Computed values

MnNiCl4, 2D slab, fixed CdNiCl4 cell | r2SCAN+rVV10 | net moment 1.17 μB/atom
Pt2RuIrSi4 (Pm), at p = 12 GPa | PW91 | net moment 0.00 μB/atom
titanium aluminide (TiAl) (P-6m2) | SCAN (remark: doubtful) | net moment 0.29 μB/atom
CrPt2CoO4 (P-1), +1.6% (010) biaxial strain | PBEsol | net moment 0.00 μB/atom
RuCo5Cu (P-6m2) | PBE | net moment 1.05 μB/atom
lithium manganese silicate (Li2MnSiO4) (Fmm2) | MS2 | net moment 0.00 μB/atom
CaNiSi2O6 (C2/c) | WC | net moment 0.20 μB/atom
Mn5Co3 (Im-3m) | PBEsol (remark: doubtful) | net moment 1.70 μB/atom
hexagonal erbium disilicide, -3% (0001) biaxial strain, out-of-plane dimension fixed | PBEsol | net moment 0.71 μB/atom
K2TlRuF6 (Fm-3m) | PBE | net moment 0.10 μB/atom
RhCoAl2 (P4/mmm) | r2SCAN+rVV10 | net moment 0.09 μB/atom
Ta2Mo4Co7 (R3m) | PBE | net moment 0.05 μB/atom
MgCuO2 (Cm) | PBEsol | net moment 0.03 μB/atom
Cs3MgCo2F9 (P63/mmc) | r2SCAN | net moment 0.40 μB/atom
NdOBr (Cmme) | HSE06 | net moment 0.00 μB/atom
siderite (FeCO3) (R-3c), on the lattice of MgCO3 | LDA | net moment 0.80 μB/atom
VCr3C4 (Pmmm), fixed VCr3N4 cell | PBE | net moment 0.49 μB/atom
AsVO4 (Cmcm) | WC | net moment 0.33 μB/atom
FeNiB (Ima2), at p = 16 GPa | PBEsol | net moment 0.62 μB/atom
corundum vanadium sesquioxide (R-3c), -0.75% (0001) biaxial strain | PBEsol | net moment 0.43 μB/atom
VMoN2 (P4/mmm), fixed TiMoN2 cell | PBE | net moment 0.13 μB/atom
cubic SrRuO3 (Pm-3m) | PBE | net moment 0.32 μB/atom; vs experimental value: SrRuO3 (orthorhombic): saturation moment per atom 0.28 μB (low temperature)
inverse Heusler Fe2NiSi, at p = 10 GPa | MS2 | net moment 1.23 μB/atom; vs experimental value: Fe2NiSi (inverse Heusler, Hg2CuTi type, F-43m) at ambient pressure: saturation moment per atom 1.025 μB (SQUID magnetometry)
Ca2TiVO6 (P-1) | r2SCAN | net moment 0.00 μB/atom